DFT results

Q: What does GGA-PBE give for PbCdTe2 [P3m1, trigonal]?
A: The unit cell dimension a is 4.699 angstrom, the unit cell dimension c is 8.775 angstrom, the theoretical density is 5.689 g/cm³ and the mean NN distance is 2.939 angstrom.

Q: What does PBE+D3(BJ) give for WMoSe2Te2 [P21/m, monoclinic] ((001) plane strained biaxially by -0.8%)?
A: The unit cell dimension a is 6.044 angstrom, the b is 3.336 angstrom, the unit cell dimension c is 13.60 angstrom, the theoretical density is 8.451 g/cm³, the mean NN distance is 2.618 angstrom and the shortest center-to-vertex distance in the Se coordination polyhedron is 2.512 angstrom.

Task: estimate the GGA-PBE result for B3NP2 [P3m1, trigonal] (uniaxial [11-20] strain of +1.5%).
Answer: unit cell dimension a 3.018 angstrom, unit cell dimension c 15.01 angstrom, theoretical density 3.011 g/cm³, mean NN distance 1.772 angstrom, shortest center-to-vertex distance in the P coordination polyhedron 1.880 angstrom and longest P–X distance (X = first-shell neighbor) 1.975 angstrom

Task: estimate the GGA-PBEsol result for Pd3Sn [Pmmn, orthorhombic] ((100) plane strained biaxially by +1.6%).
Answer: unit cell dimension a 4.521 angstrom, b 5.805 angstrom, unit cell dimension c 4.858 angstrom, theoretical density 11.41 g/cm³, mean NN distance 2.766 angstrom and shortest center-to-vertex distance in the Sn coordination polyhedron 2.765 angstrom

Q: What does GGA-PBEsol give for TaSiC2 [P63mc, hexagonal]?
A: The unit cell dimension a is 3.205 angstrom, the unit cell dimension c is 10.98 angstrom, the theoretical density is 7.926 g/cm³, the mean NN distance is 1.958 angstrom, the shortest center-to-vertex distance in the Si coordination polyhedron is 1.918 angstrom and the longest Si–X distance (X = first-shell neighbor) is 1.956 angstrom.

Task: estimate the GGA-PBE result for Ba2TiSnO6 [Pmm2, orthorhombic] ((100) plane strained biaxially by -2.4%).
Answer: unit cell dimension a 4.179 angstrom, b 7.969 angstrom, unit cell dimension c 4.094 angstrom, theoretical density 6.542 g/cm³, mean NN distance 2.140 angstrom and shortest center-to-vertex distance in the Ba coordination polyhedron 2.799 angstrom

Q: What does PBE+U give for K6Co2O5 [P42/mnm]?
A: The unit cell dimension a is 6.647 angstrom and the unit cell dimension c is 11.99 angstrom.
Experiment gives K6Co2O5 (P42/mnm) a = 6.612, c = 11.844 Å (293 K, diffraction).

Q: What does GGA-PBE give for antiperovskite La3InN [Pm-3m, cubic] (under an applied pressure of 1 GPa)?
A: The unit cell dimension a is 5.118 angstrom, the theoretical density is 6.758 g/cm³ and the mean NN distance is 2.771 angstrom.
In experiments on La3InN (Pm-3m) at ambient pressure, a = 5.102 Å (single crystal, single-crystal diffraction). In experiments on La3InN (cubic, Pm-3m) at ambient pressure, the density is 6.821 g/cm³ (calculated from X-ray lattice parameter).

Task: estimate the GGA-PBEsol result for Hf2TiNiSi8 [Pm] (+4.5% biaxial strain in the (001) plane).
Answer: unit cell dimension a 7.272 angstrom, b 3.725 angstrom, unit cell dimension c 7.261 angstrom, theoretical density 6.150 g/cm³, mean NN distance 2.452 angstrom and shortest center-to-vertex distance in the Ni coordination polyhedron 2.254 angstrom

Q: What does GGA-PBEsol give for Au2CuSn3 [P-3m1, trigonal] (uniaxial [1-100] strain of -2%)?
A: The unit cell dimension a is 4.216 angstrom, the unit cell dimension c is 16.07 angstrom, the theoretical density is 10.75 g/cm³, the mean NN distance is 2.695 angstrom, the shortest center-to-vertex distance in the Sn coordination polyhedron is 2.716 angstrom and the longest Sn–X distance (X = first-shell neighbor) is 2.838 angstrom.

Task: estimate the LDA result for Mn2FeCo [Pmmm].
Answer: unit cell dimension a 2.696 angstrom, b 3.901 angstrom, unit cell dimension c 3.953 angstrom, theoretical density 8.975 g/cm³ and mean NN distance 2.371 angstrom

Task: estimate the GGA-PBEsol result for an ultrathin sheet of Hf2TiSnS8 (uniaxially strained in-plane by +1.5%, normal to a shortest lattice vector).
Answer: unit cell dimension a 3.542 angstrom, b 12.57 angstrom, mean NN distance 2.481 angstrom, thickness between the outermost atoms 3.078 angstrom, shortest center-to-vertex distance in the S coordination polyhedron 2.381 angstrom and longest S–X distance (X = first-shell neighbor) 2.642 angstrom

Task: estimate the GGA-PBEsol result for Ta2NbPS10 [Pmm2, orthorhombic] (under an applied pressure of 1 GPa) (remark: doubtful: the cell's symmetry or starting geometry may have kept it from a lower structure).
Answer: unit cell dimension a 4.509 angstrom, b 8.544 angstrom, unit cell dimension c 7.690 angstrom, theoretical density 4.520 g/cm³, mean NN distance 2.278 angstrom and shortest center-to-vertex distance in the Ta coordination polyhedron 2.240 angstrom

Task: estimate the GGA-PBEsol result for W3Mo2 [Fmmm, orthorhombic] ((100) plane strained biaxially by -3.6%).
Answer: unit cell dimension a 3.243 angstrom, b 4.289 angstrom, unit cell dimension c 21.47 angstrom, theoretical density 16.54 g/cm³, mean NN distance 2.687 angstrom and shortest center-to-vertex distance in the Mo coordination polyhedron 2.686 angstrom

Q: What does GGA-PBEsol give for Na2Mn2AsSb [P4mm, tetragonal] (uniaxial [110] strain of -2.4%)?
A: The unit cell dimension a is 4.119 angstrom, the unit cell dimension c is 7.304 angstrom, the theoretical density is 4.725 g/cm³, the mean NN distance is 2.709 angstrom, the shortest center-to-vertex distance in the Na coordination polyhedron is 3.042 angstrom and the longest Na–X distance (X = first-shell neighbor) is 3.637 angstrom.

Task: estimate the GGA-PBEsol result for CdAs2O6 [P-31m, trigonal] ((0001) plane strained biaxially by -0.75%).
Answer: unit cell dimension a 4.843 angstrom, unit cell dimension c 4.922 angstrom, theoretical density 5.949 g/cm³, mean NN distance 1.896 angstrom, shortest center-to-vertex distance in the O coordination polyhedron 1.844 angstrom and longest O–X distance (X = first-shell neighbor) 1.844 angstrom
When unstrained CdAs2O6 (P-31m) is measured, a = 4.827, c = 4.866 Å (293 K, diffraction).

Task: estimate the PBE+U result for Na2MnFeF7 [Imma, orthorhombic].
Answer: unit cell dimension a 7.481 angstrom, b 10.71 angstrom and unit cell dimension c 7.678 angstrom

Q: What does GGA-PBEsol give for rock-salt LaO [Fm-3m]?
A: The unit cell dimension a is 5.099 angstrom, the theoretical density is 7.759 g/cm³ and the mean NN distance is 2.550 angstrom.
Measurements on LaO (Fm-3m) find a = 5.144 Å (rock salt, phase prepared at high pressure).

Q: What does GGA-PBEsol give for Mg3ZnO4 [Pm-3m, cubic]?
A: The unit cell dimension a is 4.228 angstrom, the theoretical density is 4.445 g/cm³ and the mean NN distance is 2.114 angstrom.

Task: estimate the GGA-PBEsol result for MgZn4S3Se2 [R3m] (-0.8% biaxial strain in the (0001) plane).
Answer: unit cell dimension a 3.873 angstrom, unit cell dimension c 48.33 angstrom, theoretical density 4.285 g/cm³, mean NN distance 2.349 angstrom, shortest center-to-vertex distance in the Zn coordination polyhedron 2.318 angstrom and longest Zn–X distance (X = first-shell neighbor) 2.440 angstrom

Task: estimate the GGA-PBE result for PbCdS2 [P4/mmm, tetragonal] (under an applied pressure of 6 GPa).
Answer: unit cell dimension a 3.962 angstrom, unit cell dimension c 5.596 angstrom, theoretical density 7.253 g/cm³, mean NN distance 2.798 angstrom, shortest center-to-vertex distance in the Cd coordination polyhedron 2.798 angstrom and longest Cd–X distance (X = first-shell neighbor) 2.802 angstrom

Task: estimate the r²SCAN result for an ultrathin sheet of Pb3BiSb5Te12.
Answer: unit cell dimension a 7.608 angstrom, mean NN distance 3.092 angstrom and thickness between the outermost atoms 11.24 angstrom

Q: What does GGA-PBE give for Ho2Pt7NiSi [Amm2, orthorhombic]?
A: The unit cell dimension a is 4.227 angstrom, the b is 17.23 angstrom and the unit cell dimension c is 5.418 angstrom.

Task: estimate the GGA-PBEsol result for Pd2RuNiGe2 [P-6m2].
Answer: unit cell dimension a 4.171 angstrom, unit cell dimension c 5.431 angstrom, theoretical density 10.51 g/cm³ and mean NN distance 2.487 angstrom